First-principles data

PBE predicts that the (112̄0) Cu1 P1 Sr1 surface (P6₃/mmc, No. 194) (film thickness 4.1 Å) has a calculated bandgap of 0.89 eV.

When PbS (Fm-3m) is measured, the band gap is 0.41 eV (powder, diffuse reflectance). PBE gives galena (PbS) (Fm-3m) a calculated largest energy gap near the Fermi level of 0.242 eV and a calculated HOMO-LUMO gap of 0.242 eV.

PBEsol predicts that a Sb_Se center in Bi2 O2 Se1 (I4/mmm, No. 139) (sublattice concentration 1/5) has an a-axis lattice constant of 3.886 angstrom, a c-axis length of 12.35 angstrom, a ⟨d⟩ from the doped site to its 20 NNs of 3.559 angstrom and a lattice volume change on a per-atom basis of 2.338 %.

r2SCAN gives rock salt TiN a mean density of states in a window of roughly ±0.2 eV centred on E_F of 0.399 states/eV per atom and an average band velocity magnitude at E_F of 7.429 10⁵ m/s.

r2SCAN predicts that the (010) ordered W₀.₇₅Mo₀.₂₅ surface (Immm, No. 71) (film thickness 4.5 Å) (remark: doubtful: it includes the strain energy of another functional's geometry) has a surface energy σ of 3.26 J/m².

PBE predicts that CuPt-ordered In2PAs (R3m) has a calculated bandgap of 0.24 eV.

HSE06 predicts that the (11-20) surface of CdHgSTe (R3m) (6.6 Å film) has a calculated direct band gap of 1.808 eV.

PBEsol gives Cs2PbGeBr6 (Fm-3m) a V/N of 36.4 Å^3/atom.

PBE gives Al1 Pd1 (P2₁3, No. 198) a V/N of 14.7 Å^3/atom.

PBEsol gives Cd2 Hf1 O6 Si1 (Cm, No. 8) an E_f of -2.20 eV/atom.

Experiment gives Pd (fcc, Fm-3m) a mean surface energy of 2.1 J/m². MEAM (force field) gives the (111) face-centered cubic Pd surface (film thickness 11.4 Å) a surface energy σ of 1.43 J/m².

PBE+D3(BJ) predicts that a neutral Te vacancy (next to 3 Ga) in In3GaTe2Se2 (P3m1) (32-atom cell) has a calculated HOMO-LUMO gap of 0.111 eV.

r2SCAN+rVV10 gives a V_W[0] center (site 1 of 2) in Mo2 S5 Se3 W2 (P3m1, No. 156) (relative to the pure elements, supercell of 36 atoms) (remark: doubtful: it includes the strain energy of another functional's geometry) a formation energy E_f of 6.35 eV.

SevenNet-0 (machine-learned potential) predicts that the (010) ordered Cd₀.₅Zn₀.₅Se surface (Cm, No. 8) (film thickness 4.1 Å) has a surface energy σ of 0.20 J/m².

SCAN predicts that a sheet of Cd1 Mo1 O6 Te1 (P4̄2₁m, No. 113) (1-layer) has a m_e* of 1.05 m_0.

r2SCAN predicts that the (100) Al1 Na1 Si1 surface (P4/nmm, No. 129) (film thickness 4.1 Å) (remark: doubtful: it includes the strain energy of another functional's geometry) has a surface energy σ of 0.70 J/m².